With PET-OMat-S (machine-learned potential), we obtain for Ga7N6Sb in R3m, No. 160 a softest optical mode frequency at q = 0 (negative if unstable) of 27.75 1/cm.

With PBEsol, we obtain for Sr2CrTaO6 in P4/mbm (remark: not the ground state) an E_f of -2.9 eV/atom.

With LDA, we obtain for cadmoindite (In2CdS4) a CBM effective mass of 0.10 m₀. Experimentally, it has an electron mass of 0.19 m_e (single crystal, density-of-states mass from Seebeck and Hall measurements).

With HSE06, we obtain for Ta2WGe2 in P4/mbm, No. 127 (+1.5% biaxial strain in the (001) plane) a computed band gap of 0.0 eV.

Calculations on La4IrSeS2 in P2/m, No. 10 (-1.2% uniaxial strain along [001]) with r²SCAN yield a computed band gap of 0.0 eV.

Calculations on GeSiC in Ima2, No. 46 with SOGGA11 (remark: doubtful: it includes the strain energy of another functional's geometry) yield an E_f of 0.5 eV/atom.

Calculations on Hf5Cd4Al in P4/mmm (+0.5% biaxial strain in the (001) plane) with PBEsol yield an atomic volume of 20 A^3/atom.

With HSE06, we obtain for H8Zn3P2O12 in P21/c, No. 14 a computed lowest direct band-gap energy E_dir of 6.157 eV.

With PBEsol, we obtain for Na2CdPb in Cmcm, No. 63 an E_f of -0.1 eV/atom.

With PBE+U, we obtain for CoZn2Se2O9 in P21/m, No. 11 a net magnetization of 0.2 Bohr magnetons per atom.

Calculations on Sr2IrCd2 in C2/m, No. 12 with r²SCAN yield a density of states within about 0.2 eV of the Fermi energy of 0.447 states/eV per atom.

With GW (G0W0@PBE), we obtain for rock-salt gallium monotelluride (+1% uniaxial strain along [110]) a computed band gap of 0.0 eV. Experiment gives unstrained GaTe (phase not stated) a band gap of 1.65 eV (direct).

With r²SCAN, we obtain for TiFe4Al8 in I4/mmm, No. 139 (at 5 GPa) (remark: doubtful) an atomic volume of 13 A^3/atom.

With PBEsol, we obtain for D03 Ni3Sn (remark: doubtful: the cell is unstable against strain in DFT) an elastic stiffness constant C11 of 174.4 GPa, an elastic stiffness constant C12 of 193.6 GPa and an elastic stiffness constant C44 of 110.2 GPa.

Calculations on Ge3Cl4Br2 in P-3m1 with SCAN+rVV10 yield an atomic volume of 26 A^3/atom.

Calculations on strontium dioxide in Pnma, No. 62 (-1.6% biaxial strain in the (001) plane) with TPSSh yield a computed lowest direct band-gap energy E_dir of 4.403 eV and a median of the energy distribution of optical transitions of 11.25 eV.